First-principles data

[DFT (LDA)] 1T-hafnium diselenide in No. 164, two-dimensional crystal, 1 monolayer: electron affinity = 5.2 eV
[DFT-PBE] CuPt-ordered Ga2PAs in R3m, Cd substituting for Ga (next to 3 As and 1 P), 1 in 14: lattice constant a = 3.983 Å, lattice constant c = 19.72 Å, mean distance from the doped site to its 4 nearest neighbours = 2.576 Å, change in volume per atom = 1.396 %
[DFT (LDA)] tetragonal LaRhGe3 in No. 107: density of states within about 0.2 eV of the Fermi level = 0.340 states/eV per atom
[DFT-PBE] rhombohedral RuCo3GeSi3 in No. 146, Ru-site Fe, 1 out of 4: lattice constant a = 6.402 Å, lattice constant c = 7.973 Å, mean distance from the doped site to its 13 nearest neighbours = 2.580 Å, change in volume per atom = -1.231 %
[rev-vdW-DF2] tetragonal RuCuAl4(100) slab in No. 97, film 8.9 angstroms in thickness: work function = 4.4 eV
[r2SCAN+D3(BJ)] hexagonal Na6ZnS4 in No. 186 (remark: doubtful: it includes the strain energy of another functional's geometry): formation energy = -1.3 eV per atom
[DFT-PBEsol] trigonal NbReSi in No. 157, Si-site Ge (6-fold site), 1 out of 9: density of states within about 0.4 eV of the Fermi level = 0.498 states/eV per atom
[PET-OMat-S (machine-learned potential)] cubic Mn3Co in No. 221: shear modulus (Hill average) = 104.9 GPa, Young's modulus (Hill average) = 253.1 GPa, highest zone-centre vibration of the computed cell = 258.4 cm⁻¹, energy of mixing from Mn and Co in the Fm-3m structure = -83.63 meV/atom, Poisson's ratio (Hill average) = 0.206, longitudinal speed of sound in a polycrystal = 5.832 km/s
[DFT (LDA)] monoclinic MnFe3(010) slab in No. 12, film 7.2 angstroms in thickness (remark: doubtful): surface energy = 3.7 J/m²
[DFT (r2SCAN)] tetragonal Hf5TiN6 in No. 123, Hf-site Zr (site 1 of 3), x_Zr = 10%: lattice constant a = 3.170 Å, lattice constant c = 13.47 Å, mean distance from the doped site to its 6 nearest neighbours = 2.266 Å, change in volume per atom = 0.414 %
[MACE-MPA-0 (machine-learned potential)] tetragonal Al2AsP in No. 115: volume = 22 Å³ per atom
[DFT (LDA)] Cu2Ni3Sn2 in C2/m, (001) surface, 14.5 Å film: calculated band gap = 0.0 eV
[r2SCAN+rVV10] CuAuAgSn in F-43m: density of states within about 0.4 eV of the Fermi level = 0.233 states/eV per atom
[PET-OMat-S (machine-learned potential)] trigonal Au5CoSn6 in No. 164, neutral vacant Au site (site 3 of 3), relative to the pure elements, supercell of 36 atoms: formation energy = 1.1 eV
[hybrid DFT (HSE06)] trigonal tin dioxide in No. 152, Sn-site Ga, x_Ga = 16.7%: calculated widest gap near the Fermi level = 2.573 eV, calculated gap between filled and empty levels = 2.573 eV, net spin moment of the cell = 1 μB, largest spin moment on one atom = 0.463 μB [observed: undoped SnO2 (P42/mnm): band gap = 3.6 eV (300 K, optical)]
[GLLB-SC] monoclinic SnPtS2Se2 in No. 12: calculated smallest direct gap = 1.180 eV
[DFT-PBE] germanium(001) slab, 10.0 Å film with H-terminated surfaces: electron affinity = 3.6 eV
[DFT (r2SCAN)] tetragonal Y5Ir3 in No. 130, Y-site Sc (10-fold site), 1 out of 20: lattice constant a = 10.85 Å, lattice constant c = 6.362 Å, mean distance from the doped site to its 10 nearest neighbours = 3.082 Å, change in volume per atom = -1.012 %
[PBE+D3] cubic KRbAu2(110) slab in No. 225, film 8.7 angstroms in thickness: calculated band gap = 0.3 eV
[DFT-PBE] chalcopyrite copper gallium diselenide in No. 122, neutral vacant Ga site, relative to the pure elements, supercell of 32 atoms: formation energy = 2.3 eV
[PET-OMAD-S (machine-learned potential)] hexagonal TaPbS2 in No. 194: formation energy = -1.0 eV per atom
[HSE06@PBE] tungstenite (tungsten disulfide) in No. 194, two-dimensional crystal, 1 monolayer: electron affinity = 3.5 eV [observed: WS2 (R3m): electron affinity = 3.62 eV (film, 1 layer, inverse photoemission with UPS)]
[DFT-PBEsol] monoclinic CsRbGe2Br6 in No. 6, neutral vacant Ge site (site 2 of 2), cell size N_atoms = 30: calculated widest gap near the Fermi level = 1.649 eV, calculated gap between filled and empty levels = 1.224 eV
[DFT-PBEsol] tetragonal RuIr(110) slab in No. 123, film 7.6 angstroms in thickness: mean distance to the nearest neighbour = 2.577 Å, distance between the film's outermost nuclei = 5.544 Å, shortest distance between two atoms = 2.568 Å
[PBE+D3(BJ)] In2SeS in P-6m2, I substituting for Se, 1 in 8: lattice constant a = 3.979 Å, lattice constant c = 16.44 Å, mean distance from the doped site to its 3 nearest neighbours = 3.002 Å, change in volume per atom = 1.678 %
[rev-vdW-DF2] BAs in P-6m2, Ge substituting for As (site 1 of 2), 5.56% Ge: lattice constant a = 3.394 Å, lattice constant c = 7.309 Å, mean distance from the doped site to its 3 nearest neighbours = 1.973 Å, change in volume per atom = -0.572 %
[DFT-PBEsol] cobalt aluminide, film with its surfaces parallel to the (001) planes, around 12 Å in thickness, indices relative to the ordered structure's axes, outermost Al exchanged for Ti: mean distance to the nearest neighbour = 2.423 Å, height between the outermost atoms = 10.24 Å, distance from a replaced site to the nearest atom of the rest of the film = 2.400 Å
[vdW-DF2] trigonal Zn2STe(11-20) slab in No. 156, film 8.1 angstroms in thickness: electron affinity = 4.0 eV
[PBEsol+D3(BJ)] GaS in R-3m, sheet, 3 layers: ionization potential = 5.8 eV [observed: GaS (P63/mmc): ionisation energy = 6.5 eV]
[PBE+D3(BJ)] rhombohedral Ga2TeSe in No. 160, two-dimensional crystal, N = 2 layers: cleavage energy = 0.3 J/m²
[DFT-PBEsol] Li4H3O3Br in P21/m: hole mass (harmonic mean over directions) = 3.040 m_e
[revTPSS] orthorhombic W2MoSi6 in No. 21, Mo-site vanadium, 1 out of 4 (remark: doubtful: it includes the strain energy of another functional's geometry): substitution energy = -0.3 eV